Computed values

Al1 Sb1, +4.5% biaxial strain parallel to (111) by PBE -> atomic volume 32.5 Å³/atom [measured: unstrained Al1 Sb1 (F-43m): volume 28.86 Å³/atom (diffraction)]
Co1 Ge2 Pd1 Si2 (R-3m) by PBEsol -> atomic volume 15.0 Å³/atom
Sr2ZrHfO6 (P4/mmm) by PBE -> atomic volume 14.4 Å³/atom
C1 Hf1 N2 Si2 (P3m1) by PBE -> atomic volume 11.2 Å³/atom
chalcopyrite ZnGeAs2 by SevenNet-0 (machine-learned potential) -> atomic volume 23.5 Å³/atom [measured: volume 22.40 Å³/atom (diffraction)]
ordered W0.75Mo0.25 (P2/m), -2.4% biaxial strain parallel to (100) by PBE -> atomic volume 15.6 Å³/atom
ordered In0.5Al0.5N (P3m1) by PET-OMat-S (machine-learned potential) -> atomic volume 13.2 Å³/atom
Ru2NiAl3 (Pmmm), +1.5% uniaxial strain along [100] by r²SCAN+rVV10 -> atomic volume 12.8 Å³/atom